Simulation summary

When a two-dimensional crystal of TiSSe (two layers, turned 180°, Se over Se) is calculated with r²SCAN, the work function is 5.6 eV.

When cubic perovskite KSnI3 (space group Pm-3m) is calculated with LAK (remark: doubtful: it includes the strain energy of another functional's geometry), the E_form is -1.0 eV/atom.

We ran revPBE on cubic CeO2 (remark: doubtful) and found that its average electron effective mass is 3.43 m_e.

When YSc2N3 (space group P-3m1) is calculated with PBEsol, the density of states within about 0.4 eV of the Fermi energy is 0.043 states/eV per atom.

When LaYRh2As2 (space group Imm2) (1 + 1 superlattice) is calculated with PET-OMat-S (machine-learned potential), the E_form is -1.1 eV/atom.

We ran MACE-MPA-0 (machine-learned potential) on cubic V3Si and found that its E_form is -0.5 eV/atom. In experiments on V3Si (Pm-3n), the formation enthalpy is -186 kJ/mol.

When Co2Sb2PS (space group Pm) is calculated with PBEsol, the E_form is -0.4 eV/atom.

We ran r²SCAN on CsAlF4 (space group I-4m2) and found that its average volume per atom is 19 Å³ per atom. Measurements on CsAlF4 (P-62m) find a volume of 16.12 Å³/atom (diffraction).

When ordered K2AgAs0.5P0.5 (space group C2/m) (2 + 2 superlattice) is calculated with PBE+D3(BJ), the computed band gap Eg is 1.3 eV.

When Zr2PdPtSi4 (space group Pm) (2 + 2 superlattice) is calculated with PET-OMAD-S (machine-learned potential), the average volume per atom is 15 Å³ per atom.

We ran rev-vdW-DF2 on a two-dimensional crystal of CoBr2 (two layers, parallel, Br over Co) and found that its CBM depth below vacuum is 6.0 eV.

We ran SCAN on RbNbO3 (space group P4mm) (remark: doubtful) and found that its mh* (harmonic average over directions) is 1.624 m_e.

When ordered CsI0.5Br0.5 (space group Pmmm) (3 + 3 superlattice) is calculated with PBEsol, the mh* (harmonic average over directions) is 0.966 m_e.

When a two-dimensional crystal of HfSSe is calculated with PET-MAD-S 1.6+D3(BJ) (machine-learned potential), the E_form is -1.6 eV/atom.

When Co2AuZn (space group C2/m) is calculated with WC, the density of states within about 0.4 eV of the Fermi energy is 1.034 states/eV per atom, the spin polarization near the Fermi level is -62.98 % and the maximum local spin moment is 1.509 Bohr magnetons.

We ran LDA on a two-dimensional crystal of InTe (two layers, parallel, Te over Te) and found that its adhesion energy between the two layers is 0.069 J/m².